Al3GaN4 [P63mc] by MACE-MPA-0 (machine-learned potential) → formation energy -1.2 eV per atom
BiSb3Se2Te4, 2D form by HSE06@PBE → calculated band gap 1.0 eV
Ga3SbS4 [I4/mmm, no. 139], substitutional tin on the antimony site (Sn(Sb)), 1 of 4 replaced by AM05 → density of states within about 0.4 eV of the Fermi level 0.388 states/eV per atom
ZnPt [C2/m, no. 12] by SCAN → density of states within about 0.4 eV of the Fermi level 0.218 states/eV per atom
Ag3Cl2Br [Immm, no. 71], (100) facet, slab thickness = 4.0 Å by PBE → calculated smallest direct gap 2.580 eV
TaS2 [R-3m, no. 166], 2D form, number of layers: 3 by optB88-vdW → density of states at the Fermi level 0.506 states/eV per atom
Sn2KRbO3 [R-3m, no. 166] by PBE+D3(BJ) → formation energy -1.5 eV per atom
ordered In1.5Al0.5BN3 [P31m, no. 157] by PBE (remark: doubtful: the cell and its end members may not have kept one structure) → energy of mixing from InAlN2 and InBN2 in the P3m1 structure -3.307 meV/atom
Ni3FeB2 [Fmm2, no. 42] by PET-OMat-S (machine-learned potential) (remark: not the ground state) → lowest optical phonon at the zone centre (negative if imaginary) 98.34 cm⁻¹
SnSSe [Cm, no. 8], 2D form, 1L nanosheet by r2SCAN+D3(BJ) (remark: doubtful) → electron affinity 5.2 eV
NbNaO3 [R3c, no. 161], (11-20) facet, slab thickness = 5.5 Å by PBEsol → electron affinity 2.5 eV
orthorhombic GeS by rev-vdW-DF2 → lattice constant a 10.58 Å, lattice constant b 3.687 Å, lattice constant c 4.287 Å, density 4.158 g/cm³, mean distance to the nearest neighbour 2.462 Å, mean spacing of the layers 5.290 Å [measured: a = 10.47, b = 3.641, c = 4.297 Å (diffraction, on the paper's own axes), density = 4.2 g/cm³ (orthorhombic, B16 type)]